{"compound": "Pb4Se3S", "space_group": "No. 221", "method": "GGA-PBEsol", "lattice constant a [Å]": 6.049}
{"compound": "cubic Laves phase Fe2Hf", "system": "Pt-on-Fe substitution, substitution level 1/16", "method": "GGA-PBE", "lattice constant a [Å]": 7.031, "mean distance from the doped site to its 6 nearest neighbours [Å]": 2.566, "change in volume per atom [%]": 1.674}
{"compound": "B1 AgCl", "method": "DFT-LDA", "lattice constant a [Å]": 5.354, "measured": "a = 5.547 Å (sodium chloride structure)"}
{"compound": "Pb2MoWO8", "space_group": "I-4", "method": "GGA-PBEsol", "lattice constant a [Å]": 5.440, "lattice constant c [Å]": 11.93}
{"compound": "AlScO3", "space_group": "No. 155", "system": "Ga-on-Al substitution, substitution level 1/8", "method": "GGA-PBEsol", "lattice constant a [Å]": 5.079, "lattice constant c [Å]": 13.61, "mean distance from the doped site to its 6 nearest neighbours [Å]": 2.021, "change in volume per atom [%]": 0.750}
{"compound": "Ti3Zr2N5", "space_group": "No. 166", "system": "Sn-on-Ti substitution (site 1 of 2), substitution level 1/12", "method": "r²SCAN", "lattice constant a [Å]": 3.121, "lattice constant c [Å]": 38.04, "mean distance from the doped site to its 6 nearest neighbours [Å]": 2.178, "change in volume per atom [%]": 1.706}
{"compound": "Al2YLaO6", "space_group": "No. 155", "system": "Cd-on-Al substitution, substitution level 1/8", "method": "GGA-PBEsol", "lattice constant a [Å]": 5.369, "lattice constant c [Å]": 13.12, "mean distance from the doped site to its 6 nearest neighbours [Å]": 2.152, "change in volume per atom [%]": 4.357}
{"compound": "fcc Au", "method": "GGA-PBE", "lattice constant a [Å]": 4.157, "measured": "a = 4.08 Å (fcc)"}
{"compound": "HgCdSTe", "space_group": "No. 3", "system": "P-on-Te substitution (next to 2 Cd and 2 Hg), substitution level 1/6", "method": "GGA-PBE", "lattice constant a [Å]": 7.743, "lattice constant b [Å]": 4.225, "lattice constant c [Å]": 10.05, "mean distance from the doped site to its 4 nearest neighbours [Å]": 2.599, "change in volume per atom [%]": -3.115}
{"compound": "BiSb3STe5", "space_group": "R3m", "system": "As substituting for Te (site 1 of 5), 1 in 20", "method": "PBE+D3(BJ)", "lattice constant a [Å]": 4.205, "mean distance from the doped site to its 3 nearest neighbours [Å]": 2.781, "change in volume per atom [%]": -1.435}
{"compound": "Al2VTiO6", "space_group": "No. 148", "system": "Ru-on-Ti substitution, substitution level 1/4", "method": "GGA-PBEsol", "lattice constant a [Å]": 4.956, "lattice constant c [Å]": 14.13, "mean distance from the doped site to its 6 nearest neighbours [Å]": 2.065, "change in volume per atom [%]": -0.076}
{"compound": "MoReS2Se2", "space_group": "Cm", "method": "PBE+D3(BJ)", "lattice constant a [Å]": 12.48, "lattice constant b [Å]": 3.167, "lattice constant c [Å]": 5.550, "density [g/cm³]": 7.723, "mean distance to the nearest neighbour [Å]": 2.426, "β of the conventional cell [°]": 98.68}
{"compound": "Ga3In2Sb5", "space_group": "No. 5", "system": "Zn-on-Ga substitution (site 2 of 2), substitution level 1/9", "method": "r²SCAN", "lattice constant a [Å]": 14.05, "lattice constant b [Å]": 6.287, "lattice constant c [Å]": 9.945, "mean distance from the doped site to its 4 nearest neighbours [Å]": 2.631, "change in volume per atom [%]": -0.402}
{"compound": "CuAl", "space_group": "No. 194", "system": "Au-on-Cu substitution, 12.5% Au doping", "method": "r²SCAN", "lattice constant a [Å]": 2.772, "lattice constant c [Å]": 8.205, "mean distance from the doped site to its 12 nearest neighbours [Å]": 2.712, "change in volume per atom [%]": 3.366}
{"compound": "AlGa", "space_group": "No. 166", "system": "Sn-on-Ga substitution, 12.5% Sn doping", "method": "GGA-PBE", "lattice constant a [Å]": 2.965, "lattice constant c [Å]": 14.42, "mean distance from the doped site to its 12 nearest neighbours [Å]": 2.997, "change in volume per atom [%]": 3.723}
{"compound": "Ge3Si", "space_group": "P2/m", "system": "P substituting for Ge (next to 3 Ge and 1 Si), 1 in 24", "method": "r²SCAN", "lattice constant a [Å]": 6.504, "lattice constant b [Å]": 3.944, "lattice constant c [Å]": 6.846, "mean distance from the doped site to its 4 nearest neighbours [Å]": 2.387, "change in volume per atom [%]": -0.414}
{"compound": "MnAu", "space_group": "Pm-3m", "method": "GGA-PBEsol", "remark": "not the ground state", "lattice constant a [Å]": 3.155, "measured": "a = 3.255 Å (β, CsCl type)"}
{"compound": "CuAlSe2", "space_group": "Amm2", "system": "Si substituting for Al, 1 in 9", "method": "rev-vdW-DF2", "lattice constant a [Å]": 3.549, "lattice constant b [Å]": 3.543, "lattice constant c [Å]": 12.94, "mean distance from the doped site to its 5 nearest neighbours [Å]": 2.596, "change in volume per atom [%]": 0.071}
{"compound": "Sc3Y2N5", "space_group": "No. 71", "system": "C-on-N substitution (site 1 of 3), 20% C doping", "method": "GGA-PBEsol", "lattice constant a [Å]": 3.289, "lattice constant b [Å]": 4.684, "lattice constant c [Å]": 16.57, "mean distance from the doped site to its 6 nearest neighbours [Å]": 2.359, "change in volume per atom [%]": 2.211}
{"compound": "GeC", "space_group": "No. 194", "method": "rev-vdW-DF2", "lattice constant a [Å]": 3.232, "lattice constant c [Å]": 7.172, "density [g/cm³]": 4.333, "mean distance to the nearest neighbour [Å]": 1.866, "mean spacing of the layers [Å]": 3.586}
{"compound": "AlIn2Sb2As", "space_group": "No. 156", "method": "GGA-PBEsol", "lattice constant a [Å]": 4.429, "lattice constant c [Å]": 10.81}
{"compound": "CrIn2O6", "space_group": "No. 162", "method": "GGA-PBEsol", "lattice constant a [Å]": 5.208, "lattice constant c [Å]": 4.278, "density [g/cm³]": 6.241, "mean distance to the nearest neighbour [Å]": 1.910, "mean distance from In to its 6 nearest neighbours [Å]": 2.162}
{"compound": "tetragonal TiSrO3", "method": "DFT-LDA", "lattice constant a [Å]": 5.435, "lattice constant c [Å]": 7.751, "measured": "a = 5.51, c = 7.798 Å (tetragonal, below 105 K)"}
{"compound": "CuIr", "space_group": "No. 166", "method": "r²SCAN", "lattice constant a [Å]": 2.680, "lattice constant c [Å]": 12.70, "density [g/cm³]": 16.14, "mean distance to the nearest neighbour [Å]": 2.621, "shortest distance between two atoms [Å]": 2.621}